Simulation summary

Calculations on WCoNi6 (P4/mmm) with PET-OMat-S (machine-learned potential) yield an atomic volume of 11.4 Å3/atom. In experiments on Ar (Fm-3m), the band gap is 14.16 eV (limit of the j=3/2 exciton series). With HSE12, we obtain for fcc Ar (Fm-3m) a computed minimum direct band gap of 10.81 eV. With SevenNet-0 (machine-learned potential), we obtain for Nb2CaLi2O7 (I4/mmm, No. 139) (remark: without LO-TO splitting) a maximum zone-center phonon frequency (no LO-TO splitting) of 756 cm^-1. Calculations on Pd3Te8 (R-3, No. 148) with HSE06 (remark: doubtful: it includes the strain energy of another functional's geometry) yield an E_form of -0.28 eV atom⁻¹. Calculations on Hf3Ru4Al (R-3m) with PET-OMat-S (machine-learned potential) yield an E_form of -0.78 eV atom⁻¹. With LDA, we obtain for ordered MgS0.2Se0.8 (Immm, No. 71) an orientationally averaged effective hole mass (harmonic average) of 0.570 m₀. Calculations on Ca4PS2Cl (I4/mmm, No. 139) with r2SCAN (remark: doubtful) yield a m_e* of 0.43 m₀. With rev-vdW-DF2, we obtain for VW3Se8 (P-6m2, No. 187) (+1.6% biaxial strain in the (10-10) plane, other dimensions held) a D(E) averaged from about 0.4 eV below to about 0.4 eV above E_F of 0.198 states/eV per atom, a near-E_F spin polarization of -14.23 %, a maximum local spin moment of 0.862 Bohr magnetons, a strain energy of 3.637 meV/atom and a mean in-plane normal stress in the tension-positive convention of 1.776 GPa. In the lab, GaMnNi2 (I4/mmm) shows a = 3.852, c = 6.58 Å (non-modulated tetragonal martensite). In the lab, GaMnNi2 (L2_1, Fm-3m) shows a density of 8.22 g/cm³ (single crystal, X-ray density from cell with a = 5.805 A, X-ray diffraction). With PBEsol, we obtain for GaMnNi2 (I4/mmm, No. 139) a cell parameter a of 3.733 Å, a unit-cell edge length c of 6.663 Å, a mass density of 8.656 g/cm³, an average nearest-neighbor distance ⟨d_NN⟩ of 2.502 Å, a smallest first-neighbour distance of manganese of 2.502 Å and a maximum first-shell bond length around manganese of 2.640 Å. With r2SCAN, we obtain for VNiGe (P-6m2) (+4.5% shear strain between [0001] and [1-100]) a D(E) averaged from about 0.2 eV below to about 0.2 eV above E_F of 0.995 states/eV per atom, a Fermi-surface average of v_F of 1.912 10⁵ m/s, a strain energy of 6.276 meV/atom and a shear stress of 3.522 GPa. With PBE0, we obtain for C8H6Br4 (P-1, No. 2) a computed minimum direct band gap of 4.818 eV. With mTASK, we obtain for magnesium acetylide (MgC2) (P42/mnm, No. 136) (-0.75% biaxial strain in the (110) plane) (remark: doubtful) an orientationally averaged effective hole mass (harmonic average) of 1.332 m₀. With LDA, we obtain for Ru3FeSc2C2P2 (Cm, No. 8) (-0.8% biaxial strain in the (100) plane) a D(E) averaged from about 0.2 eV below to about 0.2 eV above E_F of 0.407 states/eV per atom. Measurements on BiSeI (Pnma) find a smallest direct gap of 1.39 eV (film, room-temperature photoluminescence peak). With HSE06+D3(BJ), we obtain for bismuth selenoiodide (BiSeI) (P21/m, No. 11) (-0.5% biaxial strain in the (100) plane) a computed minimum direct band gap of 2.126 eV. Calculations on NpN (Fm-3m) with LDA yield an atomic volume of 13.4 Å3/atom. Calculations on BiAm (R-3m, No. 166) with r2SCAN yield a D(E) averaged from about 0.4 eV below to about 0.4 eV above E_F of 1.753 states/eV per atom, a modulus of rigidity (Hill average) of 17.09 GPa, an E_Hill of 45.17 GPa, an elastic stiffness coefficient c11 of 64.88 GPa, an elastic stiffness coefficient c12 of 22.57 GPa and an elastic stiffness coefficient c13 of 38.19 GPa. Calculations on PtCo3Fe (P21/m, No. 11) with PET-OMat-S (machine-learned potential) yield a bulk modulus B of 177 GPa. Calculations on Ti2LaBaN5 (P4/mmm, No. 123) (+1.5% uniaxial strain along [001]) with PET-OMat-S (machine-learned potential) yield a strain energy of 1.676 meV/atom and a uniaxial stress (tension positive) of 2.445 GPa. Calculations on ZnLiSr2Ba2 (Amm2, No. 38) with r2SCAN yield an atomic volume of 44.7 Å3/atom. Calculations on PtTiGe (P4/nmm, No. 129) (+1.5% biaxial strain in the (001) plane) with PET-OMAD-S (machine-learned potential) yield an atomic volume of 18.4 Å3/atom. With PBEsol, we obtain for VNb2CN2 (P-3m1) (on the lattice of TaNb2CN2) a D(E) averaged from about 0.2 eV below to about 0.2 eV above E_F of 0.654 states/eV per atom, a near-E_F spin polarization of 13.31 % and a maximum local spin moment of 0.386 Bohr magnetons. With HSE06, we obtain for Li2Ba2AsBi (P-6m2, No. 187) (on the lattice of Li2Ba2SbBi) a computed minimum direct band gap of 1.190 eV and an orientationally averaged effective hole mass (harmonic average) of 0.243 m₀. With PBEsol, we obtain for Ga6NSb5 (P3m1, No. 156) a D(E) averaged from about 0.4 eV below to about 0.4 eV above E_F of 0.155 states/eV per atom. With EAM (force field), we obtain for Ag3Pt (Pm-3m, No. 221) (at 12 GPa) an atomic volume of 14.9 Å3/atom.